First-principles data

Task: estimate the HSE06, with the vacuum from r2SCAN+rVV10 result for Bi₂O₆Sr(101̄1) surface in P3̄1m.
Answer: E_vac − E_VBM (HSE06) 8.46 eV and HSE06 electron affinity 5.65 eV

Q: What does PBE give for ThCr2Si2-type KNi2Se2 in I4/mmm?
A: The atomic volume is 20.5 Å^3/atom.
When KNi2Se2 (I4/mmm) is measured, the volume is 20.49 Å³/atom (diffraction).

Task: estimate the HSE06, with the vacuum from r2SCAN+rVV10 result for CsCl-type ClTl(100) surface.
Answer: E_vac − E_VBM (HSE06) 5.12 eV and electron affinity χ of the lowest-energy surface calculated with HSE06 2.38 eV

Task: estimate the HSE06 result for complex of scandium and an adjacent fourfold-coordinated vacancy in HfO₂ with Δμ(O) set to −4.1 eV (remark: Fermi level 2 eV below the conduction edge).
Answer: defect formation energy (DFE) 2.57 eV

Q: What does r2SCAN give for TiPt3 in P63/mmc?
A: The atomic volume is 15.1 Å^3/atom.
As measured, TiPt3 (P-3m1) has a volume of 14.61 Å³/atom (diffraction).

Task: estimate the r2SCAN+U, scaled to measurement result for CaMg2F6 in Pnma.
Answer: Mn²⁺ luminescence energy from r2SCAN+U 2.48 eV

Q: What does r2SCAN give for P₂Pd₂Rb in Cmmm?
A: The theoretical density is 5.24 g/cc, the crystal binding energy relative to isolated atoms is 3.64 eV/atom and the electronic density of states at the Fermi level N(E_F) is 0.362 per eV per atom.

Task: estimate the DFT code (PBEsol) result for InSe: monolayer InSe with 3 S added and 1 Se removed, structure a01e0b.
Answer: energy referenced to the starting point -1.97 eV

Q: What does HSE06+D3 give for TlBiP2S6 in P21?
A: The atomic volume is 23.6 Å^3/atom.
Experiment gives TlBiP2S6 (P21) a volume of 23.81 Å³/atom (273 K, diffraction).

Task: estimate the PBE result for the (001) surface of CsAcOs4P4 in P4/mmm (another cut).
Answer: γ_surf 0.48 J m-2

Q: What does HSE06 give for AlK₄NaO₄ in I222?
A: The theoretical VBM–CBM gap is 4.00 eV.

Q: What does r2SCAN give for body-centered cubic Ag₃O₄P?
A: The ion-clamped dielectric constant (r²SCAN) is 4.10.

Q: What does VASP (PBEsol with hybrid band edges) give for GaP, doped with 10^17.2 cm⁻³ Zn, grown at 500 °C with anion share 0.2 and 10^−2 bar of hydrogen, annealed at 500 °C?
A: The log10 of the p-type carrier density in 1/cm³ is 17.16, the acceptor ionisation energy is 0.0451 eV, the log₁₀ solid solubility (cm⁻³) is 17.38 and the dopant supersaturation is -0.0519 eV.

Q: What does our DFT code (r2SCAN) give for InAs with a GaAs content of 47% and beryllium doping of 10^19.3 cm⁻³, for a growth temperature of 900 °C and an anion share of 0.7?
A: The log10 of the p-type carrier density in 1/cm³ is 19.30, the acceptor ionisation energy is 0.0173 eV and the dopant supersaturation is -0.431 eV.

Q: What does r2SCAN give for FO₄Rb₃W in Imma?
A: The atomic volume is 22.6 Å^3/atom.

Task: estimate the VASP (RPBE) result for the (111) surface of silver at 100 Pa and 300 °C.
Answer: lowest second-layer exchange energy 0.00 eV, energy barrier for O + H 0.61 eV and barrier for the reaction of OH with atomic hydrogen 0.52 eV